DFT results

compound  symmetry  case  theory  remark  result  experimental value
sodium platinum carbide Na2PtC2  P-3m1, No. 164  -  DFT (PBEsol)  doubtful: the gap is so narrow that the bands may be inverted  hole mass (harmonic mean over directions) 0.529 m_e  -
CuAlO2 (copper(I) aluminate)  P3m1, No. 156  -  DFT (PBE)  -  lowest optical phonon at the zone centre (negative if imaginary) 47.99 cm⁻¹  -
ZrMoCN  P-3m1, No. 164  -  PET-MAD-S 1.6 (machine-learned potential)  without LO-TO splitting  top optical phonon 630 cm⁻¹  -
NbW3  Pm-3m  -  PET-OMat-S (machine-learned potential)  -  energy of formation 0.48 eV per atom  -
Mg4Ga2O7  P63/mmc  at 8 GPa  DFT (PBEsol)  -  hole mass (harmonic mean over directions) 2.580 m_e  -
Fe3Co2Cu7 intermetallic  P-4m2, No. 115  at 8 GPa  RPBE  -  net moment 0.93 μB per atom  -
tin zirconium molybdenum sulfide SnZr2MoS8  P3m1, No. 156  -  GFN1-xTB (tight binding)  doubtful: it relaxed to a cell whose proportions differ from the given one's by over 8%  computed band gap 0.00 eV  -
tetragonal cuprous iodide  -  -  GW (G₀W₀@LDA)  -  computed band gap 2.39 eV  CuI (F-43m): band gap 2.95 eV (298 K)
NaCl-type lithium iodide  -  at 3 GPa  HSE06@PBE  -  computed band gap 5.30 eV  LiI (Fm-3m) at ambient pressure: band gap 6.0 eV
Fe4Co3Ni  I4/mmm  -1.2% biaxial strain in the (100) plane  EAM (force field)  -  volume 11.2 Å³ per atom  -
yttrium scandium indium nitride YScIn2N4  Pm, No. 6  -1.5% biaxial strain in the (001) plane  PET-OMAD-S (machine-learned potential)  -  volume 12.4 Å³ per atom  -
AgIn intermetallic  Imma, No. 74  -  vdW-DF-C09  -  density of states within about 0.2 eV of the Fermi level 0.327 states/eV per atom; mean Fermi velocity 10.68 10⁵ m/s  -
barium strontium niobium oxide BaSrNb2O6  P4/mmm, No. 123  -  SevenNet-l3i5 (machine-learned potential)  without LO-TO splitting  top optical phonon 554 cm⁻¹  -
cadmium manganese selenide CdMnSe2  R-3m, No. 166  -  DFT (PBEsol)  -  density of states within about 0.4 eV of the Fermi level 0.142 states/eV per atom; largest spin moment on one atom 4.635 μB  -
Sc8InGaAl2N12  P-1, No. 2  -1.5% biaxial strain in the (001) plane  DFT (PBE)  doubtful  static permittivity 44.6  -
MgZn5O6  P3m1  +2% uniaxial strain along [1-100]  DFT (PBEsol)  -  volume 11.9 Å³ per atom  -
GeSi2C2Sn  P3m1  +2.4% biaxial strain in the (0001) plane  DFT (PBEsol)  -  volume 16.0 Å³ per atom  -
rutile stannic oxide  P4_2/mnm, No. 136  -  DFT (LDA)  -  volume 11.9 Å³ per atom  volume 11.92 Å³/atom (diffraction)
potassium tantalum niobium oxide K2TaNbO6  P4/mmm, No. 123  +2.4% uniaxial strain along [001], other dimensions held  hybrid DFT (HSE06)  -  computed band gap 2.70 eV  unstrained KTa0.5Nb0.5O3 (alloy): band gap 3.6 eV
KHgCO3F  P-6m2, No. 187  -  PW91  doubtful: it includes the strain energy of another functional's geometry  energy of formation -1.49 eV per atom  -
tantalum niobium nitride Ta5NbN6  Imm2, No. 44  +1.6% biaxial strain in the (001) plane  DFT (PBE)  -  longest distance from Nb to its first shell of neighbours 2.073 Å; strain normal to the (001) plane -1.101 %  -
scandium indium gallium nitride Sc2In3GaN6  Cm, No. 8  +1.2% biaxial strain in the (001) plane  PET-MAD-S 1.6 (machine-learned potential)  -  volume 11.8 Å³ per atom  -
Mn10Ge3Si3  P-62m  -  DFT (PBE)  -  energy of formation -0.19 eV per atom  -
Ge7Si  P3m1, No. 156  -  revTPSS  -  volume 22.7 Å³ per atom  -